Formula, Space group, System, Method, Remark, Result, experiment
rhombohedral Li2ZrTeO6, R3, +1.6% biaxial strain parallel to (0001), PBE0, -, calculated bandgap energy 5.23 eV, unstrained Li2ZrTeO6 (R3): band gap 4.06 eV
GaAl2Sb3, P3m1, -, HSE06@PBE, -, calculated bandgap energy 0.94 eV, -
rhombohedral Nb3CP2, R32, -, PET-OMat-S (machine-learned potential), -, V/N 14.8 Å3/atom, -
rhombohedral GaBAs2, R3m, +1% biaxial strain parallel to (10-10), PBEsol, -, V/N 18.4 Å3/atom, -
Hf3Ru3BiAs2, P3, -, MACE-MPA-0 (machine-learned potential), -, lowest q = 0 optical phonon frequency ν_opt (minus sign if imaginary) 38.72 cm⁻¹, -
γ-MgH2, Pbcn, -, HSE06, -, calculated bandgap energy 4.77 eV, -
tetragonal Co3Ni3Sb2, P4mm, -, PBEsol, -, D(E) averaged from about 0.2 eV below to about 0.2 eV above EF 0.763 states/eV per atom; spin polarization near the Fermi level -21.28 %; largest atomic spin magnetic moment 0.592 μ_B, -
orthorhombic BaPt3O6, Cmmm, -, rev-vdW-DF2, doubtful: it includes the strain energy of another functional's geometry, ΔEf -1.06 eV per atom, -
trigonal ordered Si0.5Ge0.5, P3m1, "uniaxial [0001] strain of +2%, laterally clamped", GFN1-xTB (tight binding), -, lowest q = 0 optical phonon frequency ν_opt (minus sign if imaginary) 57.43 cm⁻¹, -
monoclinic PdNi3Si4, Pm, -, PBE, -, ΔEf -0.49 eV per atom, -
hexagonal TlBi2, P6/mmm, -, PBEsol, doubtful, avg. Fermi velocity vF 10.59 10⁵ m/s, -
Bi3SbTe6, -, "ultrathin sheet, both in-plane lattice constants changed by +0.8%", r²SCAN, doubtful, hole effective mass mh* harmonically averaged over directions 0.564 mₑ, -